First-principles data

Crystal & Space group & System & lab value & Functional & Result \\
\hline
Al1 Ru2 Ti1 & Fm-3m, #225 & using the TiNi2Al cell parameters & - & r²SCAN & C44 134.2 GPa; VRH Poisson's ratio 0.327; longitudinal wave velocity of the polycrystalline aggregate 7.543 km s⁻¹; transverse sound velocity v_t of the polycrystalline aggregate 3.827 km s⁻¹; Debye characteristic temperature from elastic data 550.3 K \\
ceria (ceric oxide) & - & - & C44 60 GPa (fluorite, single crystal, 298 K), Poisson's ratio 0.3 (fluorite, 298 K), longitudinal speed of sound 6.357 km/s (cubic fluorite, ceramic, ultrasonic time of flight in Paris-Edinburgh press), transverse speed of sound 3.39 km/s (cubic fluorite, ceramic, ultrasonic time of flight in Paris-Edinburgh press), Debye temperature 455 K (polycrystal, calorimetric, T^3 term of the heat capacity below 10 K) & r2SCAN+rVV10 & C44 59.33 GPa; VRH Poisson's ratio 0.319; longitudinal wave velocity of the polycrystalline aggregate 6.522 km s⁻¹; transverse sound velocity v_t of the polycrystalline aggregate 3.363 km s⁻¹; Debye characteristic temperature from elastic data 473.4 K \\
ordered Ge0.8Sn0.2 & I-4m2, #119 & - & - & PET-OMat-S (machine-learned potential) & C44 43.23 GPa; VRH Poisson's ratio 0.228; empirically estimated Vickers hardness 5.071 GPa; longitudinal wave velocity of the polycrystalline aggregate 4.300 km s⁻¹; transverse sound velocity v_t of the polycrystalline aggregate 2.553 km s⁻¹; Debye characteristic temperature from elastic data 282.7 K \\
Ga1 N2 Y1 & P3m1, #156 & - & - & PET-OMAD-S (machine-learned potential) & C44 9.56 GPa; VRH Poisson's ratio 0.412; longitudinal wave velocity of the polycrystalline aggregate 5.468 km s⁻¹; transverse sound velocity v_t of the polycrystalline aggregate 2.111 km s⁻¹; Debye characteristic temperature from elastic data 291.7 K \\
SnP & Fm-3m & on the lattice of SnAs & - & LDA & C44 35.81 GPa \\
ScBi2AlO6 & P-6m2 & - & - & MACE-MPA-0+D3(BJ) (machine-learned potential) & C44 76.34 GPa; VRH Poisson's ratio 0.353; longitudinal wave velocity of the polycrystalline aggregate 5.293 km s⁻¹; transverse sound velocity v_t of the polycrystalline aggregate 2.522 km s⁻¹; Debye characteristic temperature from elastic data 352.9 K \\
Al2 C1 S1 & R3m, #160 & - & - & PET-MAD-S 1.6 (machine-learned potential) & C44 50.72 GPa; VRH Poisson's ratio 0.219; longitudinal wave velocity of the polycrystalline aggregate 8.431 km s⁻¹; transverse sound velocity v_t of the polycrystalline aggregate 5.057 km s⁻¹; Debye characteristic temperature from elastic data 670.2 K \\
purple plague (gold dialuminide) & - & using the AuGa2 cell parameters & unstrained AuAl2 (Fm-3m): Debye temperature 192 K (from 197Au recoil-free fraction, Mössbauer recoil-free fraction) & r2SCAN+D4 & C44 55.75 GPa; VRH Poisson's ratio 0.308; longitudinal wave velocity of the polycrystalline aggregate 4.608 km s⁻¹; transverse sound velocity v_t of the polycrystalline aggregate 2.425 km s⁻¹; Debye characteristic temperature from elastic data 304.4 K \\
ordered Sn0.25Si0.75 & P-4m2, #115 & - & - & GFN1-xTB (tight binding) & C44 38.49 GPa \\
C2 Si1 Zr1 & P3m1, #156 & - & - & SevenNet-0 (machine-learned potential) & C44 33.97 GPa; VRH Poisson's ratio 0.363; longitudinal wave velocity of the polycrystalline aggregate 7.738 km s⁻¹; transverse sound velocity v_t of the polycrystalline aggregate 3.584 km s⁻¹; Debye characteristic temperature from elastic data 507.0 K \\
Al1 Nb1 O6 Pb2 & P4/mmm, #123 & - & - & MACE-MPA-0 (machine-learned potential) & C44 98.33 GPa; VRH Poisson's ratio 0.268; longitudinal wave velocity of the polycrystalline aggregate 5.935 km s⁻¹; transverse sound velocity v_t of the polycrystalline aggregate 3.342 km s⁻¹; Debye characteristic temperature from elastic data 473.1 K \\
magnesium germanium nitride & R-3m, #166 & - & - & PET-OMat-S (machine-learned potential) & C44 116.2 GPa; VRH Poisson's ratio 0.203; longitudinal wave velocity of the polycrystalline aggregate 8.383 km s⁻¹; transverse sound velocity v_t of the polycrystalline aggregate 5.116 km s⁻¹; Debye characteristic temperature from elastic data 788.6 K \\
Cu2 S4 Zn1 Zr1 & I-42m, #121 & - & - & PET-OMAD-S (machine-learned potential) & C44 22.45 GPa \\
La2 O6 Si1 Zn1 & P4/mmm, #123 & - & - & PET-OMat-S (machine-learned potential) & C44 66.35 GPa; VRH Poisson's ratio 0.288; longitudinal wave velocity of the polycrystalline aggregate 6.465 km s⁻¹; transverse sound velocity v_t of the polycrystalline aggregate 3.527 km s⁻¹; Debye characteristic temperature from elastic data 518.1 K \\
Mn2 Mo1 Ti1 & Fm-3m, #225 & - & - & GGA-PBE & C44 82.35 GPa; VRH Poisson's ratio 0.296; longitudinal wave velocity of the polycrystalline aggregate 6.843 km s⁻¹; transverse sound velocity v_t of the polycrystalline aggregate 3.684 km s⁻¹; Debye characteristic temperature from elastic data 518.7 K \\
Al6 Cu2 Ru1 & I4/mmm, #139 & - & - & PET-OMAD-S (machine-learned potential) & C44 45.74 GPa \\
ordered Mg0.5Hg0.5O & P3m1, #156 & - & - & PET-OMat-S (machine-learned potential) & C44 26.69 GPa \\
ordered Sc0.5In0.5N & P4/mmm, #123 & - & - & PET-MAD-S 1.6 (machine-learned potential) & C44 134.3 GPa \\
scandium orthoaluminate & R32, #155 & R32 ordered phase, 88% dissimilar pairs & ScAlO3 (Pnma): longitudinal speed of sound 9.25 km/s (polycrystal, bulk density 4.15 g/cm3); ScAlO3 (perovskite, Pnma): transverse speed of sound 5.72 km/s (isotropic aggregate) & MACE-MPA-0 (machine-learned potential) & C44 79.19 GPa; max. Γ phonon freq. (computed cell) 714.1 cm^-1; configurational energy relative to the ordered R32 structure containing 75% unlike pairs 6.558 meV per atom; VRH Poisson's ratio 0.299; longitudinal wave velocity of the polycrystalline aggregate 9.056 km s⁻¹; transverse sound velocity v_t of the polycrystalline aggregate 4.852 km s⁻¹ \\
B2 HfRu & - & - & - & r²SCAN & C44 87.74 GPa; VRH Poisson's ratio 0.279; longitudinal wave velocity of the polycrystalline aggregate 5.092 km s⁻¹; transverse sound velocity v_t of the polycrystalline aggregate 2.818 km s⁻¹; Debye characteristic temperature from elastic data 365.2 K \\
ordered AlP0.5As0.5 & R3m, #160 & - & - & PET-MAD-S 1.6 (machine-learned potential) & C44 38.16 GPa \\
ordered Mg0.25Zn0.75Se & P3m1, #156 & - & - & SevenNet-0 (machine-learned potential) & C44 17.79 GPa \\
ordered Ti0.5Hf0.5C & P4/mmm, #123 & - & - & MACE-MPA-0 (machine-learned potential) & C44 173.8 GPa; VRH Poisson's ratio 0.191; longitudinal wave velocity of the polycrystalline aggregate 7.457 km s⁻¹; transverse sound velocity v_t of the polycrystalline aggregate 4.611 km s⁻¹; Debye characteristic temperature from elastic data 669.4 K \\
LiPd2Sb & Fm-3m & - & - & r²SCAN & C44 56.09 GPa; VRH Poisson's ratio 0.377 \\